According to PBEsol, Zn8S5Se2Te (P3m1) (remark: doubtful: the gap is so narrow that the bands may be crossed or inverted) has a computed band gap of 0.12 eV.
At the HSE06 level, Sc2Zr3Co2 (C2/m) (at 6 GPa) shows a computed band gap of 0.00 eV.
According to HSE06, Sc<sub>3</sub>O (P6<sub>3</sub>22) ((0001) biaxial strain, ε = +1.5%) has a computed band gap of 0.00 eV.
According to HSE06, TiSn<sub>3</sub>S<sub>7</sub>Te (P3m1) (+1.2% axial strain in the [11-20] direction) has a computed band gap of 0.00 eV.
At the LDA level, ZrHfSnTe6 (P3m1) shows a computed band gap of 0.00 eV.
According to HSE06, Mg<sub>2</sub>CuGaSe<sub>4</sub> (Aem2) has a computed band gap of 1.83 eV.
According to DD-r2SCANH, SiCl4 (C2/c) has a computed band gap of 9.68 eV.
In the lab, ZnSe (cubic, F-43m) shows a band gap of 2.8 eV. According to RS-DDH, 4H-ZnSe (initial space group P63mc, form 2) has a computed band gap of 2.53 eV.
At the sX-LDA level, LaPdAs (P-6m2) shows a computed band gap of 0.00 eV.
Experimentally, LaTiO3 (Pnma) at ambient pressure has a band gap of 0.2 eV (300 K, optical conductivity). According to r2SCAN, cubic LaTiO3 (Pm-3m) (at 16 GPa) has a computed band gap of 0.00 eV.
At the r2SCAN level, Cu<sub>2</sub>SnSiH<sub>12</sub> (P-1) shows a computed band gap of 0.00 eV.
At the HSE06 level, Rb<sub>2</sub>InBiCl<sub>6</sub> (R3) (constrained to the K<sub>2</sub>InBiCl<sub>6</sub> lattice) shows a computed band gap of 2.66 eV.
According to LDA, CSe<sub>2</sub> (Pbcn) has a computed band gap of 1.47 eV.
Experimentally, UFeGa5 (P4/mmm) has a band gap of 0 eV (a metal, no gap). At the r2SCAN level, UFeGa5 (I4/mmm) shows a computed band gap of 0.00 eV.
At the HSE06@PBE level, YGaN<sub>2</sub> (C2/m) shows a computed band gap of 2.74 eV.
At the SOGGA11 level, Ga<sub>7</sub>N<sub>3</sub>As<sub>3</sub>Sb (Imm2) (uniaxial ε_[100] = +2%, ε<sub>⊥</sub> = 0) shows a computed band gap of 0.00 eV.